Calculated properties

At the HSE06@PBE level, ordered In$_{0.5}$GaAl$_{0.5}$O$_3$ [Cm] ((001)-plane biaxial strain: -1.6%) shows a computed E$_{gap}$ of 4.15 eV.
According to HSE06, a sheet of ordered W$_{0.5}$Mo$_{0.5}$Te$_2$ has an electron affinity (EA) of 3.47 eV.
At the PBEsol level, TaReAs$_3$ [Cm] shows an average volume per atom of 17.3 Å³ per atom.
According to PBE, Sc$_2$HgNaTe$_4$ [P4/mmm] (remark: without LO-TO splitting) has an ω$_{max}$(Γ) of 209 cm-1.
Experimentally, Fe4N (P-43m) has a volume of 10.89 Å³/atom (diffraction). According to PW91, Fe$_4$N [Pm$\bar{3}$m] (ferromagnetic) (remark: doubtful) has an average volume per atom of 10.9 Å³ per atom.
At the MACE-MPA-0 (machine-learned potential) level, Zr2AlBiTe2 [P-4m2, No. 115] shows an average volume per atom of 23.9 Å³ per atom.
At the SCAN level, Hf$_3$Ti$_2$Zr$_2$Si$_5$ [C2] (remark: doubtful: it includes the strain energy of another functional's geometry) shows a ΔH$_f$ of -0.40 eV per atom.
According to MACE-MPA-0 (machine-learned potential), Cs$_2$FI [R$\bar{3}$m] (3 GPa) has an average volume per atom of 35.1 Å³ per atom.